Calculated properties

monoclinic ordered W₀.₇₅Mo₀.₂₅Si₂ in C2/m, No. 12 ((010) in-plane biaxial strain of -3%) was studied in GGA-PBEsol, where its computed band gap equals 0.0 eV.
orthorhombic Ru₅Pt₃ intermetallic in Pmm2, No. 25 (ε_[100] = +2%, uniaxial) was studied in GGA-PBE, where its volume equals 15 Å³/atom.
Within rev-vdW-DF2, orthorhombic hafnium molybdenum ruthenium silicide (Hf₂MoRu₃Si₃) in Amm2, No. 38 is found to have a volume of 15 Å³/atom.
In experiments on MgGeO3 (ilmenite, R-3), a = 4.936, c = 13.76 Å (high-pressure form). In experiments on MgGeO3 (ilmenite, R-3) at ambient pressure, the density is 4.97 g/cm³. Within GGA-PBEsol, ilmenite-type MgGeO₃ in R-3, No. 148 (at 3 gigapascals) is found to have a lattice constant a of 4.939 Å, a lattice constant c of 13.66 Å, a density of 5.004 g/cm³, a mean distance to the nearest neighbour of 1.893 Å, a shortest distance from Ge to its first shell of neighbours of 1.864 Å and a longest distance from Ge to its first shell of neighbours of 1.953 Å.
monoclinic zirconium niobium silicide (ZrNb₃Si₄) in Pm, No. 6 was studied in PET-MAD-S 1.6 (machine-learned potential), where its lowest optical phonon at the zone centre (negative if imaginary) equals 149.4 cm⁻¹.
hexagonal Ti₃Co₃Ge₂Si in P-6, No. 174 ((0001) in-plane biaxial strain of -2%) was studied in GGA-PBEsol, where its volume equals 13 Å³/atom.
Within rev-vdW-DF2, InGaO₃ II (ε_biax = +2% in the (0001) plane, all other strains zero) is found to have a hole mass (harmonic mean over directions) of 1.565 m_e.
An isolated sheet of ordered Sn₀.₅Ge₀.₅SSe (uniaxial ε = -1% along the shortest lattice translation) was studied in r2SCAN meta-GGA, where its electron affinity equals 5.5 eV.
Within GGA-PBE, Ag3FBr2 in P-3m1 is found to have a volume of 21 Å³/atom.
CoTiAl2 in R3m was studied in EAM (force field) (remark: doubtful: it relaxed to a cell whose proportions differ from the given one's by over 8%; without LO-TO splitting), where its highest zone-center phonon equals 306 cm-1.
Within r2SCAN meta-GGA, cubic indium titanium oxide (InTiO₃) in Pm-3m, No. 221 is found to have a formation energy of -2.3 eV/atom.
Measurements on SnO (P4/nmm) find a volume of 18.13 Å³/atom (296 K, diffraction). SnO in F-43m was studied in GGA-PBE, where its volume equals 20 Å³/atom.
When TiN (Fm-3m) is measured, the formation enthalpy is -336 kJ/mol (NaCl type, 298 K). rock-salt TiN in Fm-3m, No. 225 was studied in r2SCAN meta-GGA, where its formation energy equals -2.0 eV/atom.
Within r2SCAN meta-GGA, tetragonal cadmium aluminum thallium telluride (CdAlTlTe₄) in I-4, No. 82 (same cell size and shape as CdAlInTe₄) is found to have an electron effective mass of 0.36 m_e.
tetragonal ordered Hf₀.₂₅Ti₀.₂₅Zr₀.₅O₂ in I-42m, No. 121 ((110) in-plane biaxial strain of -1.5%) was studied in GGA-PBE, where its lattice constant a equals 5.074 Å, its lattice constant c equals 10.35 Å, its density equals 6.693 g/cm³, its mean distance to the nearest neighbour equals 1.988 Å, its shortest distance from O to its first shell of neighbours equals 1.847 Å and its longest distance from O to its first shell of neighbours equals 2.211 Å.
Within rev-vdW-DF2, GeSn2C2 in R3m is found to have a formation energy of 0.7 eV/atom.
orthorhombic palladium niobium selenide (Pd₃Nb₂Se₈) in Pbam, No. 55 ((001) in-plane biaxial strain of -2%) was studied in PET-MAD-S 1.6 (machine-learned potential), where its volume equals 23 Å³/atom.
tetragonal lead titanium tin oxide (Pb₂TiSnO₆) in P4mm, No. 99 (ε_biax = +2% in the (001) plane, all other strains zero) was studied in GGA-PBEsol, where its mean distance to the nearest neighbour equals 2.095 Å, its shortest distance from O to its first shell of neighbours equals 1.822 Å and its longest distance from O to its first shell of neighbours equals 2.105 Å.
Within SCAN, Mg3Si in P63/m (remark: doubtful: the k-mesh, or the interpolation on it, may be too coarse) is found to have a density of states within about 0.2 eV of the Fermi level of 0.360 states/eV per atom.
orthorhombic ordered PtGe₀.₂₅Si₀.₇₅ in Pmn2₁, No. 31 ((010) in-plane biaxial strain of +1.2%) was studied in SevenNet-l3i5 (machine-learned potential), where its energy relative to the unstrained cell equals 1.617 meV/atom and its mean in-plane stress, positive in tension equals 1.366 GPa.
Within AM05, trigonal ordered Zn₀.₅Mg₀.₅GaGe in P3m1, No. 156 (same cell size and shape as LiMgGa₂Ge₂) is found to have a computed band gap of 0.0 eV.
Within r2SCAN meta-GGA, L10 AgAu (ε_[100] = +1%, uniaxial) is found to have a density of states within about 0.2 eV of the Fermi level of 0.272 states/eV per atom, a mean Fermi velocity of 12.90 10⁵ m/s, an energy relative to the unstrained cell of 0.299 meV/atom and a uniaxial stress, positive in tension of 0.531 GPa.
In experiments on unstrained CdSe (zincblende, F-43m), the band gap is 1.7 eV (300 K). zinc-blende CdSe (same cell size and shape as CdS) was studied in GGA-PBEsol, where its computed smallest direct gap equals 0.679 eV.
orthorhombic ZrSiO₄ in Cmmm, No. 65 was studied in PW91, where its computed smallest direct gap equals 1.506 eV.